Calculated properties

According to DD-r2SCANH with spin-orbit coupling, Na2PtH2F8 [C2/m] has a theoretical energy gap of 8.10 eV.

At the HSE06 level, Cs2InCl5 [Pnma] shows a theoretical energy gap of 4.29 eV.

Experimentally, Zn2TiO4 (cubic inverse spinel, Fd-3m) has an optical gap of 3.44 eV (direct Tauc plot, phase assigned within multiphase powder, diffuse reflectance Tauc plot). According to HSE06, Zn2TiO4 [I-42d] has a theoretical energy gap of 5.00 eV.

In the lab, CdTiO3 (R-3) shows a band gap of 3.98 eV (film, 125.07 nm, UV-Vis transmission). According to r²SCAN, ilmenite CdTiO3 [R-3] has a theoretical energy gap of 3.51 eV.

In experiments on CuSbSe2 (Pnma), the band gap is 1.09 eV. At the an optimally tuned hybrid with spin-orbit coupling level, příbramite (CuSbSe2) shows a theoretical energy gap of 1.12 eV.

Experimentally, SrTi(PO4)2 (phase not stated) has an optical gap of 3.6 eV (UV absorption edge, UV-Vis absorption). According to HSE06, SrTi(PO4)2 [C2/c] has a theoretical energy gap of 4.54 eV.

At the HSE06 level, Ba16Al31BO64 [P1] shows a theoretical energy gap of 5.65 eV.

At the r2SCAN+U+rVV10 level, ZnMnGeO4 [Pnma] shows a theoretical energy gap of 1.67 eV.

At the HSE06 level, thortveitite-type Sc2Ge2O7 shows a theoretical energy gap of 6.33 eV.

According to HSE06, Ag16Cu8RuP7Se32 [P1] has a theoretical energy gap of 0.69 eV.

According to HSE06, zircon-type BiVO4 has a theoretical energy gap of 3.67 eV.

According to r2SCAN+rVV10, GaAlN2 [I-42d] has a theoretical energy gap of 3.43 eV.